Computed values

Q: What does DFT (PBEsol) give for InAlO3 [R32]?
A: The mean electron mass is 0.26 m_e.

Q: What does DFT (PBEsol) give for a (100)-oriented surface of tetragonal Hg$_2$MgS$_2$Se [I-4m2, No. 119] (8.4 Å thick film)?
A: The ionization energy is 5.66 eV.

Task: estimate the DFT (r2SCAN) result for a (001)-oriented surface of monoclinic nickel diphosphide [C2/c, No. 15] (12.1 Å thick film).
Answer: mean distance to the nearest neighbour 2.177 Å, distance between the film's outermost nuclei 11.00 Å and shortest distance between two atoms 2.132 Å

Q: What does PET-OMat-S+D3(BJ) (machine-learned potential) give for cubic calcium hexaboride [Pm-3m, No. 221]?
A: The volume is 9.9 Å³/atom.
In the lab, it shows a volume of 10.17 Å³/atom (diffraction).

Task: estimate the r2SCAN+rVV10 result for orthorhombic Sn$_2$SiGeO$_8$ [Immm, No. 71].
Answer: mean electron mass 0.27 m_e

Task: estimate the DFT (PBE) result for a (100)-oriented surface of monoclinic nickel telluride (Ni$_3$Te$_2$) [P2$_1$/m, No. 11] (12.2 Å thick film).
Answer: work function 4.33 eV

Q: What does DFT (r2SCAN) give for a neutral O vacancy (site 4 of 4) in HAl5O8 [P63mc] (28-atom cell, from the pure elements)?
A: The defect formation energy is 7.36 eV.

Task: estimate the DFT (PBEsol) result for a (10-10)-oriented surface of wurtzite indium arsenide [P6$_3$mc, No. 186] (3.7 Å thick film).
Answer: electron affinity 3.70 eV
In experiments on InAs (phase not stated), the electron affinity is 4.9 eV (vacuum-cleaved surface).

Q: What does HSE06@PBE give for a (11-20)-oriented surface of trigonal GaAlPAs [P3m1, No. 156] (5.9 Å thick film)?
A: The electron affinity is 4.21 eV.

Task: estimate the DFT (PBEsol) result for the Nb$_\text{Ti}$ defect (next to 4 Ge and 6 Si) in orthorhombic TiSiGe [F222, No. 22] (doped with 25% niobium).
Answer: density of states within about 0.4 eV of the Fermi level 0.294 states/eV per atom

Task: estimate the WC result for fluorite-type cobalt disilicide [Fm-3m, No. 225].
Answer: density of states within about 0.2 eV of the Fermi level 0.339 states/eV per atom and mean Fermi velocity 7.556 10⁵ m/s

Q: What does DFT (PBEsol) give for the (110) surface of rock-salt ScN [Fm-3m] (7.9 Å film)?
A: The work function is 3.18 eV.

Task: estimate the DFT (PBE) result for orthorhombic gallium tantalate [Pmc2$_1$, No. 26].
Answer: volume 12.6 Å³/atom

Q: What does DFT (PBEsol) give for the Te$_\text{As}$ defect in tetragonal sodium zinc arsenide (NaZnAs) [P4/nmm, No. 129] (6.25% Te doping, +2.25% biaxial strain in the (001) plane)?
A: The lattice constant a is 4.217 Å, the lattice constant c is 7.000 Å, the mean distance from the doped site to its 4 nearest neighbours is 2.845 Å and the change in volume per atom is 0.854 %.

Task: estimate the DFT (r2SCAN) result for orthorhombic Bi$_2$O$_2$IBr [Pmn2$_1$, No. 31].
Answer: mean electron mass 0.58 m_e

Task: estimate the DFT (r2SCAN) result for a sheet of Pt5S2Se8 [C2/m] (1 layer).
Answer: ionization energy 5.96 eV

Q: What does DFT (PBE) give for a (111)-oriented surface of δ-titanium hydride [Fm-3m, No. 225] (7.7 Å thick film)?
A: The surface energy is 1.30 J/m2.

Task: estimate the DFT (PBE) result for 1T-platinum ditelluride (remark: doubtful).
Answer: density of states within about 0.4 eV of the Fermi level 0.374 states/eV per atom

Task: estimate the DFT (PBE) result for the Zn$_\text{Ni}$ defect in monoclinic cobalt nickel silicide (Co$_2$NiSi$_6$) [C2/m, No. 12] (1 of 4 replaced).
Answer: lattice constant a 5.409 Å, lattice constant b 5.407 Å, lattice constant c 8.541 Å, mean distance from the doped site to its 8 nearest neighbours 2.464 Å and change in volume per atom 1.736 %

Task: estimate the DFT (PBEsol) result for η2-AlCu [C2/m].
Answer: volume 13.7 Å³/atom
Measurements on it find a volume of 14.03 Å³/atom (diffraction).

Q: What does DFT (r2SCAN) give for a (110)-oriented surface of cubic cesium hexafluorosilicate [Fm-3m, No. 225] (9.4 Å thick film)?
A: The electron affinity is 0.81 eV.

Q: What does DFT (PBE) give for the Al$_\text{Cd}$ defect in rhombohedral intermetallic Li$_2$MgAg$_4$Cd [R-3m, No. 166] (1 of 4 replaced)?
A: The density of states within about 0.4 eV of the Fermi level is 0.307 states/eV per atom.

Task: estimate the PET-OMAD-S (machine-learned potential) result for a (111)-oriented surface of cubic silver [Fm-3m, No. 225] (9.6 Å thick film).
Answer: surface energy 0.99 J/m2
Experimentally, Ag (Fm-3m) has a mean surface energy of 1.14 J/m² (crystal-vapour).

Q: What does DFT (r2SCAN) give for stishovite (silica) (-3.6% biaxial strain in the (001) plane)?
A: The calculated widest gap near the Fermi level is 6.602 eV and the calculated gap between filled and empty levels is 6.602 eV.
Experimentally, unstrained SiO2 (P42/mnm) has an optical gap of 8.75 eV (single crystal, 290 K, optical absorption threshold).